Computed values

Pt₂PdRuGe₂Si₂ (Pm) | MACE-MPA-0 (machine-learned potential) (remark: without LO-TO splitting) | highest Γ-point phonon frequency 349 cm-1
WMnO₄ (Cmmm) | SevenNet-0 (machine-learned potential) (remark: without LO-TO splitting) | highest Γ-point phonon frequency 729 cm-1 [experimental value: WMnO4 (wolframite, P2/c): highest zone-centre phonon = 885 cm⁻¹ (highest Raman-active mode (Ag); infrared modes not listed, Raman spectroscopy)]
LuScF₆ (P3̄m1) | GGA-PBE (remark: without LO-TO splitting) | highest Γ-point phonon frequency 567 cm-1
SnGe2 (Pnnm) | GGA-PBE (remark: without LO-TO splitting) | highest Γ-point phonon frequency 209 cm-1
Nb₂SiN (P4/mmm) | GGA-PBE (remark: without LO-TO splitting) | highest Γ-point phonon frequency 494 cm-1
ScZnAlO4 (R3m), +2% biaxial strain in the (0001) plane | PET-OMAD-S (machine-learned potential) (remark: without LO-TO splitting) | highest Γ-point phonon frequency 695 cm-1
MgHgZnS₃ (P3m1), under biaxial strain of -0.8% in the (0001) plane | GGA-PBEsol (remark: without LO-TO splitting) | highest Γ-point phonon frequency 368 cm-1
CuAgBrI (R3m) | MACE-MPA-0 (machine-learned potential) (remark: without LO-TO splitting) | highest Γ-point phonon frequency 145 cm-1
cubic perovskite CsHgCl₃, under uniaxial strain of -0.75% in the [110] direction | PBEsol+D3 (remark: without LO-TO splitting) | highest Γ-point phonon frequency 245 cm-1
ordered Al₀.₅Ga₀.₅P (P3m1) | RPBE (remark: without LO-TO splitting) | highest Γ-point phonon frequency 417 cm-1
ScAl2GaO6 (R3) | GGA-PBEsol (remark: without LO-TO splitting) | highest Γ-point phonon frequency 692 cm-1
Ba2BiNbO6 (P4/mmm) | MACE-MPA-0 (machine-learned potential) (remark: without LO-TO splitting) | highest Γ-point phonon frequency 672 cm-1
Ga₃Ge (C2/m) | DFT-LDA (remark: without LO-TO splitting) | highest Γ-point phonon frequency 201 cm-1
ordered Zr₀.₅Ti₀.₅S₂ (P3̄m1), under biaxial strain of +1.2% in the (0001) plane | DFT-LDA (remark: without LO-TO splitting) | highest Γ-point phonon frequency 366 cm-1
marcasite-type RuP₂, +3% strain along [100], no Poisson relaxation | GGA-PBEsol (remark: without LO-TO splitting) | highest Γ-point phonon frequency 490 cm-1
rhombohedral BaTiO₃, pressurized to 5 GPa | GGA-PBE (remark: without LO-TO splitting) | highest Γ-point phonon frequency 519 cm-1 [experimental value: BaTiO3 (R3m) at ambient pressure: highest zone-centre phonon = 522 cm⁻¹ (single crystal, Raman scattering)]
CaIn2C2 (P2/m) | MACE-MPA-0 (machine-learned potential) (remark: without LO-TO splitting) | highest Γ-point phonon frequency 638 cm-1
TaRu3 (Pm-3m) | PET-MAD-S 1.6 (machine-learned potential) (remark: without LO-TO splitting) | highest Γ-point phonon frequency 215 cm-1
ordered MgS₀.₅Se₀.₅ (P3m1) | CHGNet 0.3.0+D3(BJ) (machine-learned potential) (remark: without LO-TO splitting) | highest Γ-point phonon frequency 317 cm-1
Pb₆SnTe₇ (R3̄) | SevenNet-0 (machine-learned potential) (remark: without LO-TO splitting) | highest Γ-point phonon frequency 98 cm-1
MoSTe (R3m), under biaxial strain of +1.2% in the (0001) plane | PBE+D3(BJ) (remark: without LO-TO splitting) | highest Γ-point phonon frequency 409 cm-1
CaGa2P2 (P63/mmc), at 3 GPa | DFT-LDA (remark: without LO-TO splitting) | highest Γ-point phonon frequency 343 cm-1
Mg₄AsBr₅ (P6̄2m) | SevenNet-l3i5 (machine-learned potential) (remark: without LO-TO splitting) | highest Γ-point phonon frequency 302 cm-1
ordered Hg₀.₁₂₅Mg₀.₈₇₅S₀.₇₅Se₀.₂₅ (Cm) | SevenNet-l3i5+D3(BJ) (machine-learned potential) (remark: without LO-TO splitting) | highest Γ-point phonon frequency 381 cm-1
MoSSe (P3̄m1), under biaxial strain of -3% in the (0001) plane | MACE-MPA-0+D3(BJ) (machine-learned potential) (remark: without LO-TO splitting) | highest Γ-point phonon frequency 441 cm-1 [experimental value: MoSSe (P3m1): highest zone-centre phonon = 442 cm⁻¹ (film, 1 layer, 10 K, Raman)]
TiRu₆Ge₃Si₃ (P3m1) | MACE-MPA-0 (machine-learned potential) (remark: without LO-TO splitting) | highest Γ-point phonon frequency 416 cm-1
WRe (Cmmm) | SevenNet-l3i5 (machine-learned potential) (remark: without LO-TO splitting) | highest Γ-point phonon frequency 218 cm-1
InAlO₃ (Cm) | MACE-MPA-0 (machine-learned potential) (remark: without LO-TO splitting) | highest Γ-point phonon frequency 691 cm-1
InBN₂ (P3m1) | PET-OMat-S (machine-learned potential) (remark: without LO-TO splitting) | highest Γ-point phonon frequency 1128 cm-1
ordered Hg₀.₅Zn₀.₅S₀.₅Se₀.₅ (R3m), -3.6% strain along [0001], no Poisson relaxation | PET-OMAD-S (machine-learned potential) (remark: without LO-TO splitting) | highest Γ-point phonon frequency 287 cm-1
Mg₃As₂ (Pn3̄m), (001) in-plane biaxial strain of +2.4%, no out-of-plane cell relaxation | PET-OMat-S+D3(BJ) (machine-learned potential) (remark: without LO-TO splitting) | highest Γ-point phonon frequency 348 cm-1
Mo3Al (Fm-3m) | GGA-PBE (remark: without LO-TO splitting) | highest Γ-point phonon frequency 318 cm-1